Calculated properties

According to DFT-HSE06, Sn2TiS3Te3 (P3m1) has a computed band gap of 0.00 eV.

At the DFT-HSE06 level, beta-gallium(III) selenide (No. 9) (uniaxial [010] strain of -0.5%) shows a computed band gap of 2.12 eV. In the lab, unstrained Ga2Se3 (β, Cc) shows a band gap of 1.98 eV (300 K, electrical).

At the RS-DDH level, Cs$_{2}$InF$_{5}$ (No. 123) shows a computed band gap of 9.83 eV.

At the DFT-HSE06 level, SrC$_{2}$ (strontium carbide) (No. 12) shows a computed band gap of 3.73 eV.

At the r2SCAN+D3(BJ)-ATM level, C$_{12}$H$_{12}$S$_{4}$ (No. 14) (at a pressure of 2 GPa) (remark: doubtful: the cell isn't fully relaxed) shows a computed band gap of 1.37 eV.

At the DFT-HSE06 level, tetragonal tungsten trioxide (No. 129) (applied [100]–[001] shear of +6.75%) shows a computed band gap of 1.72 eV. Experiment gives unstrained WO3 (P21/c) a band gap of 2.7 eV (indirect).

According to PBEsol+DMFT, wolframite-type manganese molybdate ((001)-plane biaxial strain: -1.5%) has a computed band gap of 1.99 eV.

At the HISS level, Fe$_{5}$CoPd$_{2}$Ni$_{2}$ (No. 123) ((001) in-plane biaxial strain of +2%, no out-of-plane cell relaxation) shows a computed band gap of 0.00 eV.

According to DFT-HSE06, NbMoAuAl$_{5}$ (No. 25) has a computed band gap of 0.00 eV.

According to rev-vdW-DF2, Mo$_{3}$S$_{2}$Se$_{4}$ (No. 8) ((001)-plane biaxial strain: +0.75%) has a computed band gap of 0.82 eV.

According to HSEsol, MoSn$_{2}$S$_{2}$Se$_{4}$ (No. 156) (at a pressure of 3 GPa) has a computed band gap of 0.00 eV.

At the optPBE-vdW level, PtAu$_{5}$ (No. 12) shows a computed band gap of 0.00 eV.

According to PBE0-1/3, Cd$_{4}$GeSiO$_{8}$ (No. 10) ((010)-plane biaxial strain: +2.4%) has a computed band gap of 3.53 eV.

According to AM05, Hf$_{4}$N$_{3}$ (No. 12) ((001)-plane biaxial strain: -1%) has a computed band gap of 0.00 eV.

At the DFT (LDA) level, MnI$_{2}$ (manganese(II) iodide) (No. 12) (at the lattice parameters of MnAt$_{2}$) shows a computed band gap of 1.56 eV. In experiments on MnI2 (P-3m1), the band gap is 4.4 eV (film, 1 layer, scanning tunnelling microscopy and spectroscopy).

At the DD-r2SCANH level, Si$_{2}$H$_{7}$NS (No. 9) ((001)-plane biaxial strain: -0.75%) (remark: doubtful: the cells may differ in a second way, such as a distortion that only some of them made, so their differences needn't come from the stated change) shows a computed band gap of 5.12 eV.

According to DFT-HSE06, In4GaSb5 (R-3m) has a computed band gap of 0.00 eV. Measurements on Ga0.2In0.8Sb (alloy, F-43m) find a band gap of 0.23 eV (polycrystal, 300 K, electrical and optical).

According to DFT-HSE06, Rh$_{2}$Cu$_{3}$Pt$_{3}$ (No. 21) has a computed band gap of 0.00 eV.

According to DFT (LDA), AgIn$_{3}$As$_{2}$Te$_{2}$ (No. 115) (applied [001]–[100] shear of +0.75%) has a computed band gap of 0.00 eV.

According to DFT-PBEsol, Sn$_{3}$Se$_{2}$Te (No. 10) (at the lattice parameters of Ge$_{3}$Se$_{2}$Te) has a computed band gap of 0.00 eV.

According to HSE03, RbSeO$_{2}$F (No. 11) ((001)-plane biaxial strain: +0.8%) has a computed band gap of 4.93 eV.

At the rVV10 level, Fe2Te (Cmcm) (on the lattice of Ni2Te) (remark: doubtful) shows a computed band gap of 0.00 eV.

According to DFT-r2SCAN, TaNb$_{3}$P$_{4}$ (No. 8) has a computed band gap of 0.00 eV.

At the DD-r2SCANH level, Si4H8N2S2 (C2/c) shows a computed band gap of 5.71 eV.